Computed values

formula & space group & case & functional & result \\
\hline
orthorhombic Ni5Ga2P(010) & Cmmm, No. 65 & slab: large & BEEF-vdW, on RPBE's structures & E_ads of COOH (BEEF-vdW) -0.45 eV; E_ads of HCOO (BEEF-vdW) -0.61 eV; BEEF-vdW adsorption energy difference (COOH minus HCOO) 0.16 eV \\
orthorhombic Sr2CaF6 & Immm, No. 71 & - & a hybrid's calculation of manganese's light (HSE06 ΔSCF on r²SCAN+U's structure, scaled to measurement) & Mn²⁺ emission energy 2.42 eV \\